Simulation summary

Calculations on the (10-11) surface of BiInO2 in P63/mmc with r²SCAN+rVV10 yield a surface energy γ of 0.9 J/m².
With an estimate of Ce³⁺'s light (PBEsol ΔSCF and a learned potential's force constants, scaled to measurement), we obtain for rhombohedral Y3InO6 in R-3 an estimated Ce³⁺ 5d–4f photoluminescence (PL) energy of 2.99 eV.
With r²SCAN, we obtain for a neutral O-site vacancy in triclinic gadolinium digermanate (Gd2Ge2O7) in P1 a ΔM_tot per vacancy of 0.00 μB.
Calculations on La2SI2 in R-3m with r²SCAN+rVV10 yield a shear modulus of elasticity of 14 GPa and a Young modulus of 35 GPa.
Experiment gives Bi2Te3 (R-3m) a density of 7.815 g/cm³ (tellurobismuthite). Calculations on rhombohedral dibismuth tritelluride in R-3m with optB86b-vdW yield a volumetric mass density of 7.66 g/cm3 and a decomposition energy (negative if stable) of -55 meV atom⁻¹.
With r²SCAN, we obtain for tetragonal La16MnPd31B32C16 in I-42m (spin polarization neglected) a formation energy from the elements of -0.6 eV atom⁻¹.
Calculations on a Po dopant on a N site in hexagonal molybdenum dinitride (MoN2) in P-6m2 with r²SCAN, against HSE06's band edges yield a donor energy level below the bottom of the conduction band of 0.15 eV and a depth ΔE of the deepest defect level from the closer of E_c and E_v of 0.15 eV.
With r²SCAN+rVV10, we obtain for cherepanovite (rhodium monoarsenide) a net spin moment of 0.0 μB per atom.
With HSE06, we obtain for LiWO2(AsO4) in Pna21 a calculated smallest valence-to-conduction band separation at the same k-point of 4.76 eV.
With derived from HSE06, and from the study of doping limits (r²SCAN, against HSE06's band edges), we obtain for orthorhombic KGe3As3 in Pnma an energy difference between the n-type and p-type doping limits of 0.57 eV.
With r²SCAN, we obtain for Zn15RhO16 in Cm (remark: the magnetic order is undecided) a net spin moment of 0.1 μB per atom.
Calculations on the (10-1) surface of HfZrNiP in P21/m (no spin) with r²SCAN yield a surface energy γ of 1.9 J/m².
With r²SCAN+rVV10, we obtain for tetragonal BeCdSn2P4 in I-4 a calculated smallest valence-to-conduction band separation at the same k-point of 1.19 eV.
Calculations on hexagonal Pt3In2 in P63/mmc with r²SCAN yield a mean atomic volume of 19 Å3/atom.
Calculations on the (012) surface of Y2PtGe in P21/m with GGA-PBEsol yield a surface energy γ of 1.1 J/m².
Calculations on tetragonal Ag2InGaTe4 in I-4 with r²SCAN yield a volumetric mass density of 5.84 g/cm3, a decomposition energy (negative if stable) of 2 meV atom⁻¹ and an energy of cohesion of 2.86 eV atom⁻¹.